| compound | space group | system | functional | remark | highest zone-center phonon frequency [cm-1] | measured |
|---|---|---|---|---|---|---|
| CdBe4SSe4 | Imm2 | - | PET-MAD-S 1.6 (machine-learned potential) | without LO-TO splitting | 561 | - |
| ordered Rb0.5K0.5H | P4/mmm | - | PET-OMAD-S (machine-learned potential) | without LO-TO splitting | 730 | - |
| CuPt-ordered InGaP2 | R3m | - | PBE+D3(BJ) | without LO-TO splitting | 354 | InGaP2 (alloy, F-43m): highest zone-centre phonon = 372 cm⁻¹ (infrared transmission) |
| rock-salt BaO | - | at 1 gigapascals | PET-MAD-S 1.6+D3(BJ) (machine-learned potential) | without LO-TO splitting | 130 | BaO (Fm-3m) at ambient pressure: highest zone-centre phonon = 146 cm⁻¹ (infrared TO mode) |
| ordered Zr0.5Hf0.5O2 | I4_1/a | - | GGA-PBEsol | without LO-TO splitting | 699 | - |
| CdHgSSe | R3m | uniaxial strain ε = +0.8% along [0001] | LDA | without LO-TO splitting | 263 | - |
| WSSe | - | 2D sheet, under an in-plane biaxial strain of -0.75% | Stillinger-Weber (force field) | without LO-TO splitting | 482 | - |
| B1 LaSe | - | - | GGA-PBEsol | without LO-TO splitting | 188 | - |